Simulation summary

We ran DFT-PBE on trigonal Ba$_2$ZrVS$_6$ (P$\bar{3}$m1) (+1.5% (11$\bar{2}$0) biaxial strain) and found that its perpendicular strain ε$_⊥$ along the (11$\bar{2}$0) normal is -0.825 %.

When In2GaP3 (P3m1) is calculated with DFT-PBEsol, the enthalpy of formation is -0.2 eV atom⁻¹.

We ran Stillinger-Weber (force field) on monoclinic CdZn$_2$SSe$_2$ (Cm) (uniaxial strain ∥ [100]: -0.5%) and found that its volume per atom is 23 Å3/atom.

When 3C-silicon carbide ([001]–[110] shear strain: +1.2%) is calculated with B3LYP (remark: doubtful: it includes the strain energy of another functional's geometry), the strain energy is 1.219 meV/atom.

When monoclinic Ge$_9$Sn$_2$Si (Cm) (uniaxial strain ∥ [001]: +1.5%, transverse dimensions constant) is calculated with PBE+D3(BJ), the density of electronic states g(E) within roughly 0.4 eV on either side of the Fermi level is 0.049 states/eV per atom.

When Bi4Se3Te3 (Cm) is calculated with DFT (LDA), the volume per atom is 30 Å3/atom.

We ran DFT-PBEsol on hexagonal tungsten phosphide (P$\bar{6}$m2) and found that its volume per atom is 14 Å3/atom. Experiment gives WP (Pnma) a volume of 14.39 Å³/atom (diffraction).

We ran Tersoff (force field) on cubic ordered Si$_{0.125}$Ge$_{0.875}$ (P$\bar{4}$3m) and found that its min. optical phonon freq. at Γ (imag. as negative) is 156.7 cm⁻¹.

When cubic ordered Si$_{0.5}$Ge$_{0.5}$O$_2$ (F$\bar{4}$3m) is calculated with LAK, the volume per atom is 19 Å3/atom.

We ran MACE-MPA-0 (machine-learned potential) on δ′-niobium nitride and found that its volume per atom is 11 Å3/atom. When NbN (P63/mmc) is measured, the volume is 10.55 Å³/atom (diffraction).

When Mg3CdZn2O6 (P3m1) is calculated with DFT-PBE, the effective mass of electrons is 0.29 m₀.

When tetragonal Ti$_2$CO$_2$ (I$\bar{4}$m2) (at p = 3 GPa) is calculated with DFT (LDA), the volume per atom is 11 Å3/atom.